| Crystal | Space group | Case | Method | Remark | Result | measured |
|---|---|---|---|---|---|---|
| rubidium lanthanum iridium oxide (Rb3LaIrO6) | R-3c | - | GGA-PBEsol | - | volume 18 Å³ per atom | - |
| SiTe | R3m | - | rev-vdW-DF2 | - | density 5.14 g/cm³; energy above competing phases 190 meV/atom | - |
| SiOS3 | I-4 | - | r2SCAN+rVV10 | - | volume 21 Å³ per atom | - |
| Pa2GeSe | I41/amd | (001) surface | r²SCAN | on (001), next to Pa | barrier to splitting gaseous H2 in r2SCAN 0.1 eV; barrier to splitting adsorbed H2 in r2SCAN 0.40 eV; transition-state energy for splitting H2 in r2SCAN 0.10 eV | - |
| Sc4Si3Te | Cmcm | - | r2SCAN+rVV10 | - | shear modulus 56 GPa; Young's modulus 133 GPa | - |
| intermetallic Zr5Pd6Sn9 | Pnna | - | r²SCAN | - | bulk modulus 108 GPa | - |
| HgMo2Te4 | R-3m | neutral Te vacancy, Te-rich | r2SCAN+rVV10 | - | formation energy 2.8 eV | - |
| Li3Sb(OH)6F2 | C2/m | - | r2SCAN+rVV10 | - | magnetic moment 0.0 μB per atom | - |
| GeTe | Pnma | (011) surface | r2SCAN+rVV10 | - | surface energy 0.3 J/m² | - |
| (01-12)-oriented intermetallic Zr4W3Re5 surface | R-3m | - | r²SCAN | - | surface energy 3.1 J/m² | - |
| intermetallic Ca5Ni6Rh6Ga7 | R-3m | - | r²SCAN | - | volume 16 Å³ per atom | - |
| zirconium nitride (Zr3N4) | R-3m | - | r²SCAN | - | formation energy -1.8 eV per atom | - |
| calcium thallium indium nitride (Ca2Tl3InN) | P3m1 | - | r2SCAN+rVV10 | with spin-orbit coupling | energy above competing phases 71 meV/atom | - |
| RhPdAuIn2 | P2/m | - | r2SCAN+rVV10 | - | formation energy -0.4 eV per atom | - |
| ZnSc4Ga2SnS12 | P21 | - | the study of doping limits (r2SCAN, against HSE06's band edges) | - | p-type doping limit above the valence-band top 1.33 eV; n-type doping limit below the conduction-band bottom 1.11 eV; lower doping limit 1.11 eV | - |
| PbHf2GeO8 | I-42m | - | r²SCAN | - | magnetic moment 0.0 μB per atom | - |
| MgIn3SiAs4P | C222 | - | r²SCAN | - | shear modulus 31 GPa; Young's modulus 79 GPa | - |
| Ti2TcSi2 | P4/mbm | - | r²SCAN | - | volume 14 Å³ per atom | - |
| CrNiB3 | Cmcm | (131) surface | r²SCAN | - | surface energy 2.0 J/m² | - |
| hafnium arsenide (Hf2As) | Pnnm | - | r²SCAN | - | elongation of the equilibrium shape 1.02; flatness of the equilibrium shape 1.06; share of the equilibrium shape on its main form of face 16 %; mean surface energy of the equilibrium shape 1.81 J/m²; formation energy of a 5 nm particle -0.625 eV per atom; sphericity of the equilibrium shape 0.95 | - |
| copper aluminum oxide (CuAl5O9) | P-3 | - | HSE | - | calculated band gap 2.9 eV | - |
| Zn4Se3Cl2 | I-4m2 | - | r2SCAN+rVV10 | - | magnetic moment 0.0 μB per atom | - |
| (100)-oriented TiSi2P2SeS surface | Pnma | - | r²SCAN | - | surface energy 0.0 J/m² | - |
| Gd2O2(CO3) | Cmcm | - | r²SCAN | - | bulk modulus 134 GPa | - |
| (001)-oriented intermetallic Mg2Zr3Zn2 surface | I4/mmm | - | r²SCAN | - | surface energy 0.8 J/m² | - |
| intermetallic Rh3CuGa6 | P3m1 | - | r²SCAN | - | volume 15 Å³ per atom | - |
| cobalt vanadium oxide (CoVO4) | C2/m | - | r2SCAN+U | - | formation energy -1.8 eV per atom | - |
| strontium calcium tungsten oxide (Sr2CaWO6) | P21/c | (11-2)-oriented surface | r²SCAN | - | surface energy 1.2 J/m² | - |
| PrNiSn3 | Cmmm | - | r²SCAN | 4f levels left out | calculated band gap 0.0 eV | - |
| KAg2SbS4 | I-42m | - | HSE | - | calculated least direct gap 2.07 eV; calculated band gap with spin-orbit coupling 1.27 eV | - |
| Lu2Hf2O7 | C2/m | - | r²SCAN | no self-trapped carrier was found | electron self-trapping energy 0.00 eV; self-trapping energy of an electron on a metal or metalloid 0.00 eV | - |
| copper vanadium oxide (Cu3VO4) | I-42m | - | HSE06+D3 | - | calculated least direct gap 2.01 eV; density 5.55 g/cm³; energy above competing phases 86 meV/atom | optical gap 1.17 eV (roughly, at an unstated temperature, by diffuse reflectance, on a powder) |